wolframite-type nickel molybdate (space group P2/c), under biaxial strain of +2% in the (010) plane by optB88-vdW (remark: not the ground state) => theoretical VBM–CBM gap 0.44 eV; vs experimental value: unstrained NiMoO4 (P2/c): band gap = 1.7 eV (polycrystal, 295 K, optical reflectance edge)
AuAg4Sn (space group C2/m) by r²SCAN+rVV10 => theoretical VBM–CBM gap 0.00 eV
ordered Ga0.5Al0.5N (space group R3m), under biaxial strain of +1% in the (0001) plane by SCAN => theoretical VBM–CBM gap 3.07 eV
Cu10InSn (space group C2/m), under biaxial strain of -1.6% in the (010) plane by hybrid DFT (HSE06) => theoretical VBM–CBM gap 0.00 eV
SbS2 (space group C2/m) by rVV10 => theoretical VBM–CBM gap 0.71 eV
YVO4 (space group I41/amd), +1.5% uniaxial strain along [001] by HSEsol => theoretical VBM–CBM gap 4.33 eV; vs experimental value: unstrained YVO4 (I41/amd): band gap = 3.5 eV
CdZn2SSe2 (space group I-4m2) by DD-r²SCANH => theoretical VBM–CBM gap 2.37 eV
Cu2ZnBr4 (space group P-42m), at 4.5 GPa by HISS => theoretical VBM–CBM gap 3.55 eV
Ga3NP2 (space group P63mc), same cell size and shape as Al3NP2 by hybrid DFT (HSE06) => theoretical VBM–CBM gap 0.00 eV
HfZrN2O (space group I4mm), +1.5% uniaxial strain along [110], other dimensions held by hybrid DFT (HSE06) => theoretical VBM–CBM gap 2.52 eV
NaLi3HfS4 (space group P-43m) by DD-RSH-CAM => theoretical VBM–CBM gap 5.89 eV
ordered Mg0.75Cd0.25S (space group P-43m), uniaxial strain ∥ [001]: -1.5% by GLLB-SC => theoretical VBM–CBM gap 4.78 eV
AgCuIn2Te4 (space group I-4), at 4 GPa by DFT (PBEsol) => theoretical VBM–CBM gap 0.23 eV
CoNi3Al2 (space group P2/m) by DFT (PBEsol) => theoretical VBM–CBM gap 0.00 eV
Ca2SiSe2S2 (space group Cc) by DFT (PBEsol) => theoretical VBM–CBM gap 2.70 eV
In3GaAl2As6 (space group P-4m2) by evGW@r²SCAN => theoretical VBM–CBM gap 1.33 eV
Y5InN6 (space group P2/m), under biaxial strain of +0.8% in the (010) plane by evGW0@r²SCAN => theoretical VBM–CBM gap 1.26 eV
BaLi2Te2 (space group I4/mmm) by TM => theoretical VBM–CBM gap 1.22 eV
SnSiO3 (space group R-3), same cell size and shape as ZnSiO3 by DFT (LDA) (remark: doubtful: a control may not isolate what it is meant to, or may not be quite as described) => theoretical VBM–CBM gap 0.82 eV
MgPt2Ni (space group Cmmm), under +6.75% shear between [010] and [100] by hybrid DFT (HSE06) => theoretical VBM–CBM gap 0.00 eV
TaTi4CN4 (space group P3m1) by hybrid DFT (HSE06) => theoretical VBM–CBM gap 0.00 eV
Mg5Zn (space group P-62m) by DFT (r2SCAN) => theoretical VBM–CBM gap 0.00 eV
NbWRu6Si4 (space group I4/mmm), at 2 GPa by DFT (r2SCAN) => theoretical VBM–CBM gap 0.00 eV
In2GaAlSb4 (space group R3m) by DFT (PBEsol) => theoretical VBM–CBM gap 0.00 eV